First-principles data

HSE06 hybrid DFT run on As1 Sc1 Te1 (#129) finished: formation energy = -1.1 eV per atom
MACE-MPA-0 (machine-learned potential) run on Ba2 In2 O5 (#123) finished: lowest optical phonon at the zone centre (negative if imaginary) = 38.59 cm⁻¹
r2SCAN meta-GGA run on Lu1 O4 Ta1 (#13), +0.8% uniaxial strain along [010] finished: volume = 12 Å³ per atom; vs expt.: unstrained Lu1 O4 Ta1 (P2/c): volume 11.92 Å³/atom (diffraction)
DD-RSH-CAM run on Al1 B1 Ga1 P3 (#20), on the lattice of GaAlBAs3 finished: calculated smallest direct gap = 2.218 eV